First-principles data

| crystal | symmetry | case | method | calculated lowest direct band-gap energy E_dir [eV] | lab value |
|---|---|---|---|---|---|
| cadmium dichloride | R-3m | - | HSE06@PBE | 4.914 | band gap 6.4 eV (single crystal, near-normal-incidence reflectance) |
| A-type lutetium sesquioxide | P-3m1 | -1.5% biaxial strain in the (0001) plane | PBE | 3.960 | unstrained Lu2O3 (Ia-3): band gap 5.5 eV (optical edge) |
| Ca4BiNbS8 | C2/m | - | HSE06 | 0.878 | - |
| InGaP2 | P3m1 | +3% uniaxial strain along [11-20] | HSE06@PBE | 1.196 | unstrained Ga0.5In0.5P (alloy, F-43m): band gap 1.85 eV (direct) |
| Al2SeS | P-6m2 | - | PBE+D3(BJ) | 2.349 | - |
| ZrP2S6 | Fdd2 | -1.2% biaxial strain in the (100) plane | HSE06@PBE | 3.285 | - |
| CuI | P4/nmm | - | r2SCAN+rVV10 | 2.004 | CuI (γ, zincblende, F-43m): band gap 3.12 eV (0 K, direct) |
| ScAlN2 | P3m1 | at 6 GPa | mBJ | 4.233 | - |